DFT results

compound & symmetry & case & functional & remark & result & measured \\
\hline
GaO₃Sc & Cm, No. 8 & (010) biaxial strain, ε = -0.8% & r2SCAN & - & electron effective mass 0.47 m_0 & - \\
NaO₄Zn & P2/m, No. 10 & [010] axis strained uniaxially by +0.75% & PBEsol & - & cell volume per atom 10.7 Å³ per atom & - \\
Mn₂SeTe & P-6m2, No. 187 & - & r2SCAN & - & computed band-gap energy 0.81 eV & Mn2SeTe (alloy, P63mc): band gap = 2.7 eV (film, UV-visible optical transmission) \\
FeNiO₂ & C2/m, No. 12 & - & RPBE & doubtful: the average over energy may be far from the value at the Fermi level itself, and can even change the other way & electronic density of states near the Fermi level (within about 0.4 eV) 0.751 states/eV per atom & - \\
Ag₂F₅Na₃ & R-3m, No. 166 & - & PBEsol & - & computed E_g (direct) 1.685 eV & - \\
MoN₂Sr & P4/nmm, No. 129 & under 20 GPa pressure & TPSS & - & electronic density of states near the Fermi level (within about 0.2 eV) 0.505 states/eV per atom; spin polarization around the Fermi energy -4.04 %; max. atomic spin moment m_s 0.630 Bohr magnetons & - \\
AlC₂GaY₆ & Fm-3m, No. 225 & - & PBEsol & - & cell volume per atom 22.4 Å³ per atom & - \\
Al2CS & P3m1 & - & PET-OMAD-S (machine-learned potential) & without LO-TO splitting & highest optical phonon frequency at Γ 724 cm^-1 & - \\